1. hollandite TiO2 (I4/m): r²SCAN (remark: without LO-TO splitting) ω_max(Γ) 848 1/cm [observed: TiO2 (rutile, P42/mnm): highest zone-centre phonon = 826 cm⁻¹ (Raman)]